We ran GGA-PBE on YNiSn [Pnma] and found that its formation energy from the elements is -0.69 eV atom⁻¹.
We ran GGA-PBEsol on Sc6GaC2Bi [P4/mmm] (under uniaxial strain of +2% in the [001] direction) and found that its V/N is 18.1 Å^3/atom.
When La2MoN2O2 [P-6m2] (under 2.5 GPa) is calculated with CHGNet 0.3.0 (machine-learned potential), the V/N is 15.6 Å^3/atom.
We ran EAM (force field) on B2 cobalt aluminide (ε_biax = -2% in the (001) plane) (remark: without LO-TO splitting) and found that its top zone-centre optical mode is 282 1/cm.
We ran PBE+D3 on Na3AlCSe [Ima2] and found that its calculated lowest direct bandgap is 0.951 eV.
We ran GFN1-xTB (tight binding) on SiGe [Imm2] and found that its polycrystalline shear modulus in the Voigt-Reuss-Hill approximation is 29.63 GPa, its modulus of elasticity (Hill average) is 78.09 GPa, its Hill-averaged Poisson ratio is 0.318, its Vickers hardness (empirical model) is 4.474 GPa, its aggregate compressional wave velocity VP is 5.677 km/s and its polycrystalline transverse sound velocity is 2.934 km/s.
We ran MACE-MPA-0 (machine-learned potential) on GeRuSe4 [Cmmm] and found that its V/N is 23.1 Å^3/atom.
We ran GGA-PBEsol on Mn2Co3Ni3 [Pmm2] (shear strain of +4.5% between the [100] and [001] directions) and found that its net magnetic moment μ is 0.86 Bohr magnetons per atom.
We ran r²SCAN on platinum silicide [F-43m] and found that its near-Fermi-level density of states (DOS, window half-width ≈ 0.2 eV) is 0.387 states/eV per atom, its average band velocity magnitude at EF is 9.994 10⁵ m/s, its polycrystalline shear modulus in the Voigt-Reuss-Hill approximation is 2.93 GPa, its modulus of elasticity (Hill average) is 8.72 GPa and its total-energy difference E − E_Pnma is 265.1 meV per atom.
When ScAlN2 [P3m1] (on the lattice of GaAlN2) is calculated with GGA-PBE, the static dielectric constant is 10.4.
When HfWO5 [I4mm] (under 20 GPa) is calculated with GGA-PBE, the V/N is 14.2 Å^3/atom.
We ran LDA+U on 9R-barium manganite (remark: not the ground state; doubtful: it includes the strain energy of another functional's geometry) and found that its total-energy difference E − E_P63cm is -28.51 meV per atom.
We ran HSE06@PBE on Cs2LiBiCl6 [P4/mmm] and found that its calculated lowest direct bandgap is 2.205 eV.
When Ti2Nb2VN5 [I4mm] (ε_biax = +2% in the (100) plane) is calculated with GGA-PBEsol, the c is 21.77 Å, the density ρ is 6.733 g/cm^3, the nearest-neighbor distance averaged over all atoms is 2.103 Å, the minimum distance from Nb to its nearest neighbors is 2.092 Å, the longest Nb bond length in the first coordination shell is 2.272 Å and the out-of-plane strain normal to (100) is -1.581 %.
We ran GGA-PBEsol on Ru3Co2Al5 [C2/m] and found that its near-Fermi-level density of states (DOS, window half-width ≈ 0.2 eV) is 0.636 states/eV per atom.
We ran GGA-PBEsol on RuIr [P4/mmm] (ε_biax = +0.75% in the (001) plane) and found that its V/N is 13.8 Å^3/atom.
We ran HSE on GeSi2 [I-4m2] (ε_biax = -0.5% in the (001) plane) and found that its calculated VBM–CBM gap is 1.10 eV.
We ran LDA (VWN) on ZnNiB [Pmn21] and found that its near-Fermi-level density of states (DOS, window half-width ≈ 0.2 eV) is 0.350 states/eV per atom.
We ran GGA-PBE on Mg4Co3Ni5 [P63/mmc] and found that its V/N is 13.1 Å^3/atom.
When hexagonal dicobalt germanide (under 20 GPa) is calculated with LDA, the near-Fermi-level density of states (DOS, window half-width ≈ 0.2 eV) is 0.967 states/eV per atom.
When GaAlSb2 [F-43m] is calculated with GGA-PBE, the energy per atom referenced to the P-4m2 atomic arrangement is -0.761 meV per atom.
We ran GGA-PBEsol on Cd2HgSeTe2 [I-4m2] (remark: without LO-TO splitting) and found that its top zone-centre optical mode is 167 1/cm.
We ran SevenNet-0 (machine-learned potential) on magnesium tin nitride [R3m] and found that its V/N is 14.5 Å^3/atom.
We ran GFN1-xTB (tight binding) on InGaPAs [P3m1] (ε_biax = -2.4% in the (0001) plane) and found that its V/N is 23.6 Å^3/atom.
We ran GGA-PBE on GaYN2 [P4/mmm] (remark: doubtful: the average over energy may be far from the value at the Fermi level itself, and can even change the other way) and found that its near-Fermi-level density of states (DOS, window half-width ≈ 0.2 eV) is 0.139 states/eV per atom.
When NaNiSn3O8 [Cm] is calculated with PBE+U, the V/N is 13.5 Å^3/atom.
We ran GGA-PBE on Hf4Zr2NbN7 [C2/m] and found that its V/N is 11.7 Å^3/atom.
When Cs3Bi2 [C2/c] is calculated with GGA-PBEsol, the V/N is 49.6 Å^3/atom. When Cs3Bi2 (C2/c) is measured, the volume is 50.91 Å³/atom (293 K, diffraction).
When InSbSTe2 [R3m] is calculated with PBE+D3(BJ), the density ρ is 6.253 g/cm^3, the nearest-neighbor distance averaged over all atoms is 2.853 Å, the lattice parameter along the a axis is 4.104 Å, the c is 28.61 Å and the average nearest-neighbor distance at the 3-coordinate In site is 2.645 Å.
When HfZrSe4 [P-4m2] is calculated with GGA-PBE, the V/N is 24.2 Å^3/atom.
We ran GGA-PBE on Cs3BiSbBr9 [P3m1] (+2.4% strain along [1-100], no Poisson relaxation) and found that its hole effective mass (harmonic mean over directions) is 1.398 mₑ, its strain energy per atom is 0.791 meV per atom and its σ_uniaxial (tensile > 0) is 0.289 GPa.
When orthorhombic molybdenum digermanide (ε_biax = -3% in the (001) plane) is calculated with GGA-PBEsol, the longest Mo bond length in the first coordination shell is 2.907 Å and the out-of-plane strain normal to (001) is 1.760 %.